Calculated properties

crystal & space group & system & method & remark & result & experiment \\
\hline
rock-salt germanium selenide & No. 225 & - & PBE+SOC & doubtful: so small a gap may close between the k-points & calculated bandgap energy 0.08 eV & GeSe (orthorhombic, Pnma): band gap 1.1 eV (indirect) \\
ordered Sn$_{0.5}$Ge$_{0.25}$Si$_{0.25}$ & No. 8 & +0.8% uniaxial strain along [100] & DFT (PBE) & - & volume per atom 28.9 A^3/atom & - \\
Sn3S2Se4 & - & sheet & DFT (PBEsol) & - & calculated bandgap energy 0.82 eV & - \\
orthorhombic perovskite rubidium niobate & - & -1.5% biaxial strain in the (001) plane & PET-OMat-S (machine-learned potential) & - & volume per atom 14.4 A^3/atom & unstrained RbNbO3 (Amm2): volume 13.63 Å³/atom (300 K, diffraction) \\
Ca$_{2}$GeLi & No. 216 & - & DFT (PBE) & - & lowest q = 0 optical phonon frequency ν$_{opt}$ (minus sign if imaginary) 95.64 cm-1 & - \\
bismuth-IV & No. 64 & -1.6% biaxial strain in the (001) plane & DFT (PBEsol) & - & lattice parameter along the a axis 11.16 angstrom; unit-cell parameter b 6.557 angstrom; cell parameter along the c axis 6.637 angstrom; mass per unit volume 11.43 g/cm3; average nearest-neighbor distance ⟨d$_{NN}$⟩ 3.296 angstrom; minimum first-shell coordination distance d$_{min}$ of Bi 3.239 angstrom & Bi (Cmce): a = 4.53, c = 4.87 Å (film, 1 layer, 295 K, STM, on the paper's own axes); unstrained Bi (R-3m): density 9.747 g/cm³ (at STP) \\
NbP & P63/mmc & - & PET-MAD-S 1.6 (machine-learned potential) & doubtful: it relaxed to a cell whose proportions differ from the given one's by over 8% & volume per atom 16.1 A^3/atom & - \\
ordered Hg$_{0.5}$Zn$_{0.5}$Te & No. 160 & - & r2SCAN meta-GGA & - & elastic constant C$_{33}$ 81.17 GPa; elastic constant C$_{44}$ 16.30 GPa; polycrystalline Poisson's ratio ν (Hill average) 0.320; longitudinal wave velocity of the polycrystalline aggregate 3.171 km s⁻¹; S-wave velocity of the polycrystalline material 1.633 km s⁻¹; elastic-constant Debye temperature T$_{D}$ 171.6 K & - \\
Hf3TiN4 & Cmmm & -1% biaxial strain in the (100) plane & DFT-LDA & - & density of states within about 0.2 eV of the Fermi energy 0.348 states/eV per atom & - \\
BeO & P42/mnm & +2% biaxial strain in the (001) plane, other dimensions held & DFT (PBE) & without LO-TO splitting & highest phonon wavenumber at q = 0 (without LO–TO splitting) 933 cm-1 & unstrained BeO (bromellite, P63mc): highest zone-centre phonon 1097 cm⁻¹ (Raman) \\
Cl$_{6}$Cs$_{2}$LaTl & No. 225 & - & DFT (PBE) & - & volume per atom 40.7 A^3/atom & - \\
alpha-copper indium diselenide & - & +2.4% uniaxial strain along [110] & r2SCAN meta-GGA & - & volume per atom 24.8 A^3/atom & unstrained CuInSe2 (I-42d): volume 24.26 Å³/atom (diffraction) \\
Sn2GeSiO8 & Cmmm & -3% uniaxial strain along [010], other dimensions held & MACE-MPA-0+D3(BJ) (machine-learned potential) & - & ΔE vs. the undeformed cell 14.33 meV per atom; uniaxial tensile stress (negative in compression) -15.50 GPa & - \\
NbC & P-6m2 & on the lattice of NbN & rSCAN & - & density of states within about 0.2 eV of the Fermi energy 0.704 states/eV per atom; average band velocity magnitude at E$_{F}$ 4.180 10⁵ m/s & - \\
aluminum nitride & No. 205 & - & HSE06 hybrid DFT & - & calculated bandgap energy 3.49 eV & AlN (phase not stated): band gap 6.2 eV (extrapolated to 0 K, Varshni fit) \\
F$_{6}$KNaV & No. 216 & -1% biaxial strain in the (001) plane & DFT (PBEsol) & - & density of states within about 0.2 eV of the Fermi energy 0.815 states/eV per atom; spin polarization P close to the Fermi level 100 %; largest on-site spin moment 0.944 Bohr magnetons; ΔE vs. the undeformed cell 0.993 meV per atom; direction-averaged in-plane stress σ$_{ip}$ (positive for tension) -0.959 GPa & - \\